Computed values

1. BGaNP (#187), -2.4% biaxial strain parallel to (0001): PBE+D3(BJ) calculated minimum direct band gap 0.428 eV
2. cubic ClCsO4, biaxially strained by +3.6% in the (111) plane, cell otherwise fixed: PBE calculated minimum direct band gap 5.178 eV
3. ordered In0.25Ga0.75Se0.625S0.375 (#156): GLLB-SC calculated minimum direct band gap 1.485 eV
4. AlO4ScZn (#160), -1.2% biaxial strain parallel to (0001): r2SCAN calculated minimum direct band gap 3.827 eV
5. Br3I3Rb2S (#160), shear strain of +1.5% between the [0001] and [1-100] directions: PBE0@PBE calculated minimum direct band gap 2.446 eV
6. CeO2 (#141): HSE06 calculated minimum direct band gap 3.560 eV [measured: CeO2 (cubic fluorite, Fm-3m): smallest direct gap = 3.27 eV (powder, UV-vis absorption)]
7. ZrP2S6 (Fdd2), on the lattice of TiP2S6: PBE calculated minimum direct band gap 2.016 eV
8. ordered In0.6Ga0.4P0.4As0.6 (#160): LAK calculated minimum direct band gap 0.735 eV
9. MgO (Fm-3m), +0.8% biaxial strain in the (001) plane: PBE calculated minimum direct band gap 4.640 eV [measured: unstrained MgO (magnesia, Fm-3m): band gap = 7.8 eV]
10. Al5N8Y3 (#8): HSE06@PBE calculated minimum direct band gap 3.667 eV
11. Ba2O6PbTi (#38), biaxially strained by +3% in the (001) plane, cell otherwise fixed: r2SCAN calculated minimum direct band gap 1.113 eV
12. rock salt HLi, -3% biaxial strain parallel to (111): LDA calculated minimum direct band gap 2.526 eV
13. ordered In0.25Ga0.25Al0.5N (#6): GW (G0W0 from PBE) calculated minimum direct band gap 2.811 eV
14. InLiS2 (#160): optB88-vdW calculated minimum direct band gap 0.614 eV [measured: InLiS2 (Pna21): band gap = 3.56 eV (298 K)]
15. ordered AlP0.5Sb0.5 (#115), under uniaxial strain of +2.4% in the [100] direction: PBE calculated minimum direct band gap 0.520 eV
16. PbSi7 (#8): mBJ calculated minimum direct band gap 0.407 eV
17. HfMgO8Ta2 (#3), with the lattice vectors of MgTiTa2O8: HSE06 calculated minimum direct band gap 5.580 eV
18. ordered AlTe0.25Se0.5S0.25 (#156), with the lattice vectors of Ga4TeSe2S: HSE06@PBE calculated minimum direct band gap 2.004 eV
19. TaN (I41md), +1% biaxial strain in the (001) plane: PBEsol calculated minimum direct band gap 0.763 eV
20. BiGa3P2 (#119): HSE06 calculated minimum direct band gap 0.220 eV
21. wurtzite Si0.5Ge0.5 (#186): optB88-vdW calculated minimum direct band gap 0.487 eV
22. Mg3SSe2 (#156): GW (G0W0 from LDA) calculated minimum direct band gap 3.708 eV
23. ordered Mg0.5Zn0.5Al2O4 (#8), +1.5% biaxial strain parallel to (001): r2SCAN calculated minimum direct band gap 4.011 eV
24. Cd4Mg2S3Se3 (#156): HSE06@PBE calculated minimum direct band gap 1.858 eV
25. AlNbO6Ti (#102), under uniaxial strain of +2% in the [110] direction: rSCAN calculated minimum direct band gap 2.379 eV
26. ordered Sr0.5Ca0.5HfO3 (#123): r2SCAN calculated minimum direct band gap 4.405 eV
27. α-quartz O2Si (#154): PBEsol calculated minimum direct band gap 5.991 eV [measured: O2Si (P42/mnm): optical gap = 8.75 eV (single crystal, 290 K, optical absorption threshold)]
28. GeHfIn2O7 (#8), -3% biaxial strain parallel to (001): PBEsol calculated minimum direct band gap 2.598 eV
29. Na2MgGeO4 (C2/m): PBE0@PBE calculated minimum direct band gap 5.279 eV
30. InAlPSb (Pmm2), -1.5% biaxial strain in the (010) plane: HSE06 calculated minimum direct band gap 0.714 eV
31. PbCdSTe (R3m): SCAN calculated minimum direct band gap 1.135 eV
32. I3P (#173): HSE06@PBE calculated minimum direct band gap 2.772 eV